Calculated properties

[PBEsol] tetragonal SrNi₂Ge₂(100) (space group I4/mmm), 4.1 Å slab: WF = 3.68 eV
[LDA] GaSb (space group I-4m2), (100) surface, 13.6 Å film: WF = 4.55 eV [experimental value: GaSb (F-43m): work function = 4 eV (single crystal, (100) face, p-type)]
[HSE06] rhombohedral C (space group R-3m), 2D form, 3-layer stack (remark: doubtful): WF = 4.34 eV [experimental value: C (graphene, P63/mmc): work function = 4.34 eV (monolayer, film)]
[PBE] tetragonal HfNi₄As₂(001) (space group P4₂/mnm), 7.5 Å slab: WF = 4.58 eV
[PBEsol] TaNbC2 (space group P-6m2), (11-20) surface, 7.6 Å film: WF = 3.88 eV
[optB88-vdW] rock-salt ZrN(001) (space group Fm-3m), 13.7 Å slab: WF = 2.61 eV [experimental value: ZrN (Fm-3m): work function = 3.9 eV]
[vdW-DF] tetragonal WGeSi(110) (space group I4mm), 11.5 Å slab: WF = 4.19 eV
[PBE] WC-type MoP(11-20), 9.6 Å slab: WF = 4.52 eV
[PBE] monoclinic Zn₂As₃I(001) (space group C2/c), 11.6 Å slab: WF = 4.74 eV
[LDA] HfSnS2Se2 (space group P2/m), sheet, 1 layer: WF = 6.08 eV
[PBEsol] hcp Cu(10-11), 3.9 Å slab: WF = 4.86 eV [experimental value: Cu (Fm-3m): work function = 4.65 eV (clean metal electrode)]
[r²SCAN] InSbSe3, neutral Se-on-Sb antisite in a sheet, 20-atom cell (remark: doubtful): WF = 4.92 eV
[RPBE] tetragonal TiRhCoAl(110) (space group P4mm), 8.5 Å slab: WF = 4.31 eV
[PBE] orthorhombic IrNiSi₂(010) (space group Pmc2₁), 17.9 Å slab: WF = 4.67 eV
[PBE+D3(BJ)] monoclinic Mo₂ReS₅Se (space group Cm), 2D form, 1-layer-thick film (remark: doubtful): WF = 3.89 eV
[LDA] trigonal SnSTe (space group P3m1), 2D form, 4-layer stack: WF = 5.70 eV